Computed values

formula, space group, functional, result, experimental value
ScPdSi, Pnma, DFT-r2SCAN, electric field gradient Vzz at Sc -0.70 ×10²¹ V/m²; Sc quadrupolar asymmetry parameter ηQ 0.69; Sc quadrupolar coupling magnitude 3.74 MHz; highest nuclear quadrupole resonance frequency of scandium 0.761 MHz; electric field gradient Vzz at Si 1.54 ×10²¹ V/m²; Si quadrupolar asymmetry parameter ηQ 0.73, -
In2GaSn3, Cmmm, DFT-r2SCAN, electric field gradient Vzz at In -2.92 ×10²¹ V/m²; In quadrupolar asymmetry parameter ηQ 0.68; In quadrupolar coupling magnitude 54.4 MHz; highest nuclear quadrupole resonance frequency of indium 8.72 MHz; electric field gradient Vzz at Ga -4.70 ×10²¹ V/m²; Ga quadrupolar asymmetry parameter ηQ 0.74, -
Bi2YTl3Se6, C2/m, r2SCAN+rVV10, electric field gradient Vzz at Y 1.12 ×10²¹ V/m²; Y quadrupolar asymmetry parameter ηQ 0.08; electric field gradient Vzz at Bi -3.07 ×10²¹ V/m²; Bi quadrupolar asymmetry parameter ηQ 0.04; Bi quadrupolar coupling magnitude 31.3 MHz; highest nuclear quadrupole resonance frequency of bismuth 5.22 MHz, -
Y3Mg3RhPtCu, P-6, DFT-r2SCAN, electric field gradient Vzz at Rh 7.97 ×10²¹ V/m²; Rh quadrupolar asymmetry parameter ηQ 0.00; electric field gradient Vzz at Cu 1.01 ×10²¹ V/m²; Cu quadrupolar asymmetry parameter ηQ 0.00; Cu quadrupolar coupling magnitude 5.36 MHz; highest nuclear quadrupole resonance frequency of copper 2.68 MHz, -
Cd2Cs3GeBr9, P-3m1, r2SCAN+rVV10, electric field gradient Vzz at Cd 0.089 ×10²¹ V/m²; Cd quadrupolar asymmetry parameter ηQ 0.00; electric field gradient Vzz at Ge 0.51 ×10²¹ V/m²; Ge quadrupolar asymmetry parameter ηQ 0.00; Ge quadrupolar coupling magnitude 2.44 MHz; highest nuclear quadrupole resonance frequency of germanium 0.407 MHz, -
PbHS, P21/c, r2SCAN+rVV10, electric field gradient Vzz at S 0.62 ×10²¹ V/m²; S quadrupolar asymmetry parameter ηQ 0.24; S quadrupolar coupling magnitude 1.04 MHz; highest nuclear quadrupole resonance frequency of sulfur 0.523 MHz, -
Sn4Rh, P3121, DFT-r2SCAN, electric field gradient Vzz at Rh 1.49 ×10²¹ V/m²; Rh quadrupolar asymmetry parameter ηQ 0.79, -
barium carbonate (BaCO3), R3m, DFT-r2SCAN, electric field gradient Vzz at Ba 8.95 ×10²¹ V/m²; Ba quadrupolar asymmetry parameter ηQ 0.00; Ba quadrupolar coupling magnitude 51.1 MHz; highest nuclear quadrupole resonance frequency of barium 25.5 MHz; electric field gradient Vzz at C 3.11 ×10²¹ V/m²; C quadrupolar asymmetry parameter ηQ 0.00, "BaCO3 (Pnma): field gradient asymmetry 0.33 (for Ba, by nuclear magnetic resonance), quadrupole coupling 17.4 MHz (for Ba, for ¹³⁷Ba, by nuclear magnetic resonance)"